| Crystal | Space group | Case | Method | V/N [A^3/atom] | measured |
|---|---|---|---|---|---|
| vanadium (V) | #229 | (001) plane strained biaxially by +1% | r2SCAN | 13.4 | unstrained V (Im-3m): volume 13.78 Å³/atom (diffraction) |
| hcp Ca | P63/mmc | started as hcp | r2SCAN | 43.4 | Ca (Fm-3m): volume 43.63 Å³/atom (299 K, diffraction) |
| zinc blende mercury selenide | #216 | - | LDA | 28.2 | volume 28.15 Å³/atom (diffraction) |
| InAl2P3 | #119 | - | GFN1-xTB (tight binding) | 23.1 | - |
| HfWN2 | #187 | - | SevenNet-0 (machine-learned potential) | 10.6 | - |
| α-cristobalite silica | #92 | - | PET-OMAD-S (machine-learned potential) | 14.9 | volume 14.40 Å³/atom (338 K, diffraction) |
| wurtzite aluminum nitride | #186 | external pressure of 20 GPa | LDA | 9.5 | AlN (P63mc) at ambient pressure: volume 10.43 Å³/atom (diffraction) |
| ordered Mg0.75Zn0.25O | #8 | - | PET-OMAD-S (machine-learned potential) | 11.9 | - |
| LiBaBi | #194 | - | PBEsol | 32.1 | - |
| NbMo2 | #139 | - | PBE | 16.4 | - |
| ordered PbTe0.75Se0.25 | #221 | - | PET-OMAD-S (machine-learned potential) | 32.3 | - |
| half-Heusler lithium zinc phosphide | - | - | PBEsol+D3(BJ) | 14.7 | volume 16.08 Å³/atom (diffraction) |
| Ru3Pd | #221 | - | PET-OMAD-S (machine-learned potential) | 13.6 | - |
| hcp Hf | P63/mmc | at 4.5 GPa | LDA | 20.2 | Hf (P63/mmc) at ambient pressure: volume 22.38 Å³/atom (diffraction) |
| Ag3VSe4 | #217 | - | r2SCAN | 21.2 | - |
| MoV2 | #227 | - | r2SCAN | 14.2 | - |